{"compound": "TiZr", "space_group": "Pmmn", "method": "PBE", "remark": "doubtful: it includes the strain energy of another functional's geometry", "E_form [eV per atom]": 0.1}
{"compound": "CdZnTe2", "space_group": "P3m1", "method": "PBEsol", "CBM effective mass [m₀]": 0.07}
{"compound": "rock-salt LaS", "space_group": "Fm-3m", "method": "optB88-vdW", "compression modulus [GPa]": 85, "measured": "bulk modulus 83 GPa (fcc)"}
{"compound": "face-centered cubic rhodium", "system": "at a pressure of 6 GPa", "method": "LAK", "atomic volume [Å³/atom]": 14, "measured": "Rh (Fm-3m) at ambient pressure: volume 13.75 Å³/atom (diffraction)"}
{"compound": "Al₄NPAs₂", "space_group": "R3m", "system": "at a pressure of 9 GPa", "method": "r²SCAN", "volume change [%]": -7.937}
{"compound": "EuBi3", "space_group": "P4/mmm", "system": "+1.5% biaxial strain in the (001) plane, other dimensions held", "method": "AM05+U", "electronic DOS in a window of about ±0.4 eV centered on the Fermi energy [states/eV per atom]": 0.544, "max. atomic spin moment ms [Bohr magnetons]": 6.769}
{"compound": "Al₆Se₅S", "system": "2D sheet", "method": "PBEsol", "conduction band minimum below the vacuum level [eV]": 4.0}
{"compound": "Zn₆P₃As", "space_group": "R-3m", "method": "PET-MAD-S 1.6 (machine-learned potential)", "single-crystal elastic constant C44 [GPa]": 34.81, "Poisson's ratio (Voigt–Reuss–Hill average)": 0.282, "vL (polycrystal) [km s⁻¹]": 5.035, "speed of sound (shear waves, polycrystal) [km s⁻¹]": 2.773, "elastic Debye temperature θD [K]": 348.1}
{"compound": "Pt₆CoNiSi₈", "space_group": "Cm", "system": "(001)-plane biaxial strain: +1%", "method": "SevenNet-l3i5 (machine-learned potential)", "strain energy [meV atom⁻¹]": 1.782, "mean in-plane normal stress in the tension-positive convention [GPa]": 1.953}
{"compound": "InSb₃Te₆", "space_group": "R3m", "method": "PET-OMat-S (machine-learned potential)", "remark": "doubtful: it includes the strain energy of another functional's geometry", "E_form [eV per atom]": -0.1}
{"compound": "InLiO", "space_group": "P-42m", "method": "MACE-MPA-0 (machine-learned potential)", "E_form [eV per atom]": -1.1}
{"compound": "K₃TaNb₂O₉", "space_group": "Cm", "system": "(100)-plane biaxial strain: +1%", "method": "PBEsol", "strain energy [meV atom⁻¹]": 1.877, "mean in-plane normal stress in the tension-positive convention [GPa]": 2.551}